First-principles data

Calculations on Pb4O2F2IBr (Cmm2) with PBEsol yield an E_form of -1.5 eV/atom. Calculations on SnGeSi₄ (No. 156) with r2SCAN yield a lattice constant a of 4.004 Å, a cell parameter along the c axis of 9.855 Å, a theoretical density of 3.686 g/cc and an average nearest-neighbour interatomic distance of 2.412 Å. Calculations on Ba₂AlSi₃ (No. 44) with BEEF-vdW yield a DOS within ~0.2 eV of EF of 0.528 states/eV per atom. With optB88-vdW, we obtain for Sn4PbSeTe4 (Cm) (remark: doubtful: the gap is so narrow that the bands may be inverted) a hole effective mass (harmonic mean over directions) of 0.086 m₀. Calculations on Sr₂MgAu (No. 160) with PBEsol yield a θD from the mean sound velocity of 125.4 K. With PBE0+SOC, we obtain for Cs₄BaSr₃Bi₄ (No. 121) a calculated Eg of 1.4 eV. With r2SCAN, we obtain for SnGe₆C (No. 156) (ε_[0001] = +1.5%, uniaxial) a calculated Eg of 0.0 eV. With PET-OMat-S (machine-learned potential), we obtain for Na₂InGaTe₄ (No. 121) a cell volume per atom of 37 Å3/atom. With LDA, we obtain for AgCuZnPbSe₄ (No. 82) a bulk modulus B0 of 64 GPa. Calculations on V2C (R-3m) with PBEsol yield a DOS within ~0.2 eV of EF of 0.909 states/eV per atom, a Fermi velocity averaged over the Fermi surface of 2.371 10⁵ m/s, a direction-averaged Drude plasma frequency of 3.685 eV, a Drude plasma frequency for light polarized in the basal plane of 3.485 eV, a Drude plasma frequency for light polarized along c of 4.057 eV and a ρ0λ averaged over transport directions of 9.340 10⁻¹⁶ Ω m². With PET-MAD-S 1.6 (machine-learned potential), we obtain for ZrVSn (I4/mmm) a cell volume per atom of 20 Å3/atom. Calculations on Be₂Cd₂Se₃S (No. 8) with HSE06 (remark: doubtful: it includes the strain energy of another functional's geometry) yield an E_form of -0.8 eV/atom. Calculations on Mg2Cd2HgSe5 (Imm2) with MACE-MPA-0 (machine-learned potential) yield an E_form of -0.8 eV/atom. With DD-RSH-CAM, we obtain for SrY₂O₄ (No. 227) (in the SrIn₂O₄ lattice) a calculated Eg of 7.3 eV. When unstrained SrY2O4 (Pnma) is measured, the band gap is 6.1 eV (vacuum-ultraviolet reflectance). With HSE06+D3, we obtain for HgPSeS₂ (No. 12) a theoretical density of 5.126 g/cc, an average nearest-neighbour interatomic distance of 2.181 Å, a lattice constant a of 6.577 Å, a unit-cell parameter b of 10.88 Å, a cell parameter along the c axis of 7.241 Å and a conventional unit cell angle β of 110.4 °. With PET-OMat-S (machine-learned potential), we obtain for Nb₂Re₃ (No. 12) an E_form of -0.1 eV/atom.